DFT results

CS2 (P42/mnm), +1.5% biaxial strain in the (001) plane by HSE06+D3 (remark: without LO-TO splitting) => top zone-centre optical mode 1554 cm-1; vs measured: unstrained CS2 (Cmce): highest zone-centre phonon 1530 cm⁻¹ (ATR infrared)
Nb₂MoO₈ (Cmm2, No. 35) by GGA-PBEsol (remark: without LO-TO splitting) => top zone-centre optical mode 939 cm-1
Cu₅PO₄Te (P4/nmm, No. 129) by BEEF-vdW (remark: without LO-TO splitting) => top zone-centre optical mode 955 cm-1
Hf2Si3C5 (I-4m2) by MACE-MPA-0 (machine-learned potential) (remark: without LO-TO splitting) => top zone-centre optical mode 695 cm-1